Simulation summary

Q: What does PBE give for a F dopant on an O site (site 2 of 6) in trigonal ordered Mg0.5Zn0.5O (space group P3m1, no. 156) (16.7% F-doped)?
A: The computed widest gap near the Fermi level is 0.317 eV and the computed gap between filled and empty levels is 0.000 eV.
In experiments on Mg0.5Zn0.5O (alloy, P63mc), the band gap is 4.5 eV (film).

Q: What does PBE+D3(BJ) give for a neutral N vacancy (site 1 of 4) in alpha-Si3N4 (space group P31c) (28-atom cell)?
A: The computed widest gap near the Fermi level is 1.493 eV and the computed gap between filled and empty levels is 0.398 eV.
In the lab, undoped Si3N4 (P31c) shows an optical gap of 5.6 eV (powder, diffuse reflectance edge).

Q: What does mBJ give for a neutral Mg vacancy in ringwoodite (Mg2SiO4) (28 atoms per supercell)?
A: The computed widest gap near the Fermi level is 5.618 eV and the computed gap between filled and empty levels is 0.000 eV.
In experiments on undoped Mg2SiO4 (forsterite, Pnma), the band gap is 8.7 eV (300 K, normal-incidence specular reflectance).

Q: What does r2SCAN give for P substituting for C (site 2 of 3) in SnSi5C6 (space group P31m) (1 in 18)?
A: The computed widest gap near the Fermi level is 2.516 eV and the computed gap between filled and empty levels is 0.000 eV.

Q: What does PBE give for a Hg dopant on an Al site in tetragonal CuAlGeSe4 (space group I-4, no. 82) (1-in-5 replacement)?
A: The computed widest gap near the Fermi level is 0.946 eV and the computed gap between filled and empty levels is 0.000 eV.
Experiment gives undoped CuAlGeSe4 (tetragonal) a band gap of 2.34 eV.

Task: estimate the HSE06@PBE result for monoclinic In2Ga3AlAs6 (indium gallium aluminum arsenide) (space group Pm, no. 6).
Answer: computed widest gap near the Fermi level 0.940 eV and computed gap between filled and empty levels 0.940 eV

Q: What does HSEsol give for orthorhombic ordered Mg0.125Zn0.875O (space group Amm2, no. 38)?
A: The computed widest gap near the Fermi level is 2.567 eV and the computed gap between filled and empty levels is 2.567 eV.

Task: estimate the GFN1-xTB (tight binding) result for Ga substituting for Si (site 1 of 4) in SnSi4C5 (space group P3m1) (1 in 16).
Answer: computed widest gap near the Fermi level 1.830 eV and computed gap between filled and empty levels 0.000 eV

Task: estimate the PBE result for rhombohedral Li2GeTeO6 (space group R3, no. 146).
Answer: computed widest gap near the Fermi level 1.773 eV and computed gap between filled and empty levels 1.773 eV
Experimentally, it has a band gap of 4.65 eV (powder, diffuse reflectance).

Task: estimate the HSE06 result for an In dopant on a W site in a sheet of ordered W0.5Mo0.5S2 (1-in-6 replacement) (remark: doubtful).
Answer: computed widest gap near the Fermi level 0.991 eV and net spin moment of the cell 1 μB

Task: estimate the PBEsol result for a F dopant on an O site (site 1 of 5) in orthorhombic ordered W0.75Mo0.25O3 (space group Amm2, no. 38) (1-in-24 replacement).
Answer: computed widest gap near the Fermi level 0.349 eV and computed gap between filled and empty levels 0.000 eV

Task: estimate the PBEsol result for an In dopant on a Mg site (site 2 of 2) in orthorhombic ordered Mg0.75Cd0.25F2 (space group Cmcm, no. 63) (1-in-6 replacement).
Answer: computed widest gap near the Fermi level 3.830 eV and computed gap between filled and empty levels 0.000 eV

Task: estimate the PBE result for NaMgAs (space group P4/nmm) (under -2.4% of biaxial strain in the (001) plane).
Answer: computed widest gap near the Fermi level 1.000 eV and computed gap between filled and empty levels 1.000 eV

Q: What does PBE+D3 give for the neutral Al self-interstitial in trigonal Ga3Al3As5Sb (space group P3m1, no. 156) (36 atoms per supercell) (remark: doubtful)?
A: The computed widest gap near the Fermi level is 0.372 eV.

Q: What does PBE0@PBE give for monoclinic ordered Ge0.25Si0.75O2 (space group C2, no. 5)?
A: The computed widest gap near the Fermi level is 7.607 eV and the computed gap between filled and empty levels is 7.607 eV.

Q: What does r2SCAN give for Ge substituting for N in NaNO3 (space group C2/c) (1 in 6)?
A: The computed widest gap near the Fermi level is 3.380 eV and the computed gap between filled and empty levels is 0.109 eV.

Task: estimate the HSE06@PBE result for monoclinic HfO2 (space group P2_1/c, no. 14).
Answer: computed widest gap near the Fermi level 5.815 eV and computed gap between filled and empty levels 5.815 eV
In experiments on it, the band gap is 5.7 eV (monoclinic).

Q: What does PBE give for rhombohedral KLaO2 (potassium lanthanum oxide) (space group R-3m, no. 166)?
A: The computed widest gap near the Fermi level is 3.845 eV and the computed gap between filled and empty levels is 3.845 eV.

Task: estimate the HSE06 result for a Sc dopant on an Y site (site 1 of 2) in orthorhombic Y4HfZrO10 (yttrium hafnium zirconium oxide) (space group Amm2, no. 38) (1-in-8 replacement).
Answer: computed widest gap near the Fermi level 5.889 eV and computed gap between filled and empty levels 5.889 eV

Q: What does PBE give for rhombohedral Li2NbBiO6 (lithium niobium bismuth oxide) (space group R-3, no. 148)?
A: The computed widest gap near the Fermi level is 1.488 eV and the computed gap between filled and empty levels is 1.488 eV.

Q: What does r2SCAN give for Ba4Zr2HfTiO12 (space group I4mm)?
A: The computed widest gap near the Fermi level is 3.133 eV and the computed gap between filled and empty levels is 3.133 eV.

Task: estimate the PBE result for an As dopant on a S site (site 2 of 3) in trigonal ordered WS1.5Se0.5 (space group P-3m1, no. 164) (4.17% As-doped).
Answer: computed widest gap near the Fermi level 0.328 eV and computed gap between filled and empty levels 0.000 eV

Q: What does PBE+D3(BJ) give for Ge substituting for As in B2SbAs (space group P-4m2) (10% Ge)?
A: The computed widest gap near the Fermi level is 0.845 eV and the computed gap between filled and empty levels is 0.000 eV.

Task: estimate the LDA result for Bi substituting for Cd (site 1 of 2) in Mg2Cd2ZnHgTe6 (space group C2) (1 in 6).
Answer: computed widest gap near the Fermi level 0.706 eV and computed gap between filled and empty levels 0.000 eV